When CuAu2AsS4 [I-42m] is calculated with PBEsol (remark: without LO-TO splitting), the top zone-centre optical mode is 304 cm⁻¹.
We ran PBEsol on hexagonal CdS (+2% [0001] uniaxial strain) (remark: without LO-TO splitting) and found that its top zone-centre optical mode is 291 cm⁻¹. Experiment gives CdS (F-43m) a highest zone-centre phonon of 246 cm⁻¹ (film, 4.1 nm, 100 K, in situ resonant Raman).